Simulation summary

## NbP2 (C2/m, monoclinic)
DFT-PBE results
volume: 16.1 Å³/atom

## Li2O (Fm-3m), -2% biaxial strain in the (001) plane
PET-OMAD-S (machine-learned potential) results
volume: 7.7 Å³/atom
experiment: unstrained Li2O (Fm-3m): volume = 8.19 Å³/atom (diffraction)

## CaPd2Si2 (I4/mmm, tetragonal)
DFT-r2SCAN results
volume: 17.4 Å³/atom

## TiVC2 (P4/mmm)
DFT (LDA) results
volume: 9.1 Å³/atom

## ZnTe (F-43m)
DFT (LDA) results
volume: 27.1 Å³/atom
experiment: volume = 28.08 Å³/atom (diffraction)

## BaGa2H2 (P-3m1, trigonal)
MACE-MPA-0 (machine-learned potential) results
volume: 17.8 Å³/atom
experiment: volume = 17.40 Å³/atom (diffraction)

## NbSiAs (P4/nmm, tetragonal), -3.6% biaxial strain in the (001) plane
DFT-r2SCAN results
volume: 15.4 Å³/atom
experiment: unstrained NbSiAs (P4/nmm): volume = 16.04 Å³/atom (diffraction)

## B19 MoPt
DFT (LDA) results
volume: 14.6 Å³/atom

## Cs2NaBiCl6 (Fm-3m)
PET-OMat-S+D3(BJ) (machine-learned potential) results
volume: 32.1 Å³/atom
experiment: volume = 31.87 Å³/atom (298 K, diffraction)

## C (R-3m, rhombohedral), at 4 GPa
r2SCAN+rVV10 results
volume: 8.3 Å³/atom
experiment: C (Fd-3m) at ambient pressure: volume = 5.67 Å³/atom (293 K, diffraction)

## CdSnSSe (R3m, rhombohedral)
DFT (LDA) results
volume: 22.6 Å³/atom

## ordered Mg0.5Zn0.5S0.5Se0.5 (P3m1, trigonal)
PET-MAD-S 1.6+D3(BJ) (machine-learned potential) results
volume: 22.4 Å³/atom